DFT results

Formula & Symmetry & Case & Theory & Remark & Result & lab value \\
\hline
cubic double perovskite Ba2YBiO6 & - & - & PET-OMAD-S (machine-learned potential) & - & B_0 122 GPa & - \\
Pb2F2ClBr & P4mm & +1.5% uniaxial strain along [100] & r2SCAN & - & calculated band gap 3.44 eV & - \\
GeSiO4 & P-421m & -1.2% biaxial strain in the (100) plane & PBEsol & - & electron band mass 0.35 m₀ & - \\
In3Ga2P4As & R3m & - & PBE+D3 & - & direction-averaged hole mass m_h (harmonic mean) 0.109 m₀ & - \\
roquesite (copper indium disulfide) & - & -3% biaxial strain in the (100) plane, other dimensions held & PBE+D3 & doubtful: the gap is so narrow that the bands may be crossed or inverted & calculated band gap 0.02 eV & unstrained CuInS2 (I-42d): band gap 1.5 eV (optical absorption and thermoreflectance) \\
InGaPSb & Pmm2 & +1.6% biaxial strain in the (010) plane & optB88-vdW & - & calculated band gap 0.00 eV & - \\
Sn3Bi2 & Pn-3m & - & PBE & doubtful: it includes the strain energy of another functional's geometry & formation energy from the elements 0.24 eV per atom & - \\
Ba3Sn2 & P43212 & -1% uniaxial strain along [001] & r2SCAN & - & unit-cell edge length a 6.685 Å; unit cell dimension c 17.88 Å; density 5.398 g/cm³; mean nearest-neighbour distance 3.336 Å; shortest Ba nearest-neighbour distance 3.541 Å; largest Ba–ligand distance in the first coordination shell 4.655 Å & - \\
Hf2ZrO6 & P-3m1 & at 10 GPa & PBE & - & average volume per atom 10.6 Å3/atom & - \\
Ga5AlSb6 & P3m1 & +0.75% biaxial strain in the (11-20) plane & r2SCAN & - & calculated minimum direct band gap 0.381 eV & - \\
Fe3C2 & I4/mmm & +1% biaxial strain in the (001) plane & PBE & - & average volume per atom 9.3 Å3/atom & - \\
In2AlP2Sb & Imm2 & +0.75% biaxial strain in the (100) plane & PBEsol & - & lowest optical phonon frequency at Γ (imaginary shown as negative) 49.13 cm⁻¹ & - \\
NaO (disodium peroxide) & P-62m & - & PBE & - & lowest optical phonon frequency at Γ (imaginary shown as negative) 137.9 cm⁻¹; average electronic part of the relative permittivity 2.475; n_avg (long-wavelength limit, mean over directions) 1.573; optical birefringence (extraordinary minus ordinary) 0.139 & - \\
FeNbS4 & P-6m2 & - & rev-vdW-DF2 & - & unit-cell edge length a 3.245 Å; unit cell dimension c 11.56 Å; density 4.362 g/cm³; mean nearest-neighbour distance 2.375 Å; shortest S nearest-neighbour distance 2.290 Å; largest S–ligand distance in the first coordination shell 2.460 Å & - \\
In3GaAl2Sb6 & P3m1 & -1% biaxial strain in the (11-20) plane & PET-OMat-S (machine-learned potential) & - & E(ε) − E(0) 1.728 meV per atom; mean in-plane normal stress in the tension-positive convention -0.834 GPa & - \\
SnBiSbS4 & I-4m2 & - & PBEsol & - & formation energy from the elements -0.29 eV per atom & - \\
In3Ga3AlAs7 & R3m & - & PET-MAD-S 1.6+D3(BJ) (machine-learned potential) & - & Hill-averaged shear modulus G_H 32.52 GPa; Hill-averaged Young's modulus 82.98 GPa; single-crystal elastic constant C11 109.1 GPa; single-crystal elastic constant C12 39.48 GPa; single-crystal elastic constant C13 33.51 GPa; single-crystal elastic constant C33 124.7 GPa & - \\
Li3N & P6/mmm & - & WC & - & calculated minimum direct band gap 1.280 eV & - \\
B3Sb2As & Imm2 & +1.5% biaxial strain in the (001) plane & LDA & - & direction-averaged hole mass m_h (harmonic mean) 0.232 m₀; E(ε) − E(0) 5.506 meV per atom; mean in-plane normal stress in the tension-positive convention 3.597 GPa & - \\
TiRuIrAl & P4mm & +1.2% biaxial strain in the (110) plane & PBE & - & calculated band gap 0.00 eV & - \\
Ga3AlIn2N6 & P31m & - & HSE06@PBE & - & calculated band gap 2.39 eV & - \\
Rb2PbSnIBr5 & Pmmm & - & MACE-MPA-0 (machine-learned potential) & without LO-TO splitting & top zone-centre optical mode 173 cm⁻¹ & - \\
rock-salt titanium(III) nitride & - & - & r2SCAN & - & DOS near E_F (about ±0.2 eV) 0.409 states/eV per atom; Fermi-surface average of v_F 7.299 10⁵ m/s & - \\
WSSe & - & 2D form, +1% biaxial strain in its plane & SCAN & - & E(ε) − E(0) 3.117 meV per atom; average in-plane stress (tensile positive) 1.690 N/m & - \\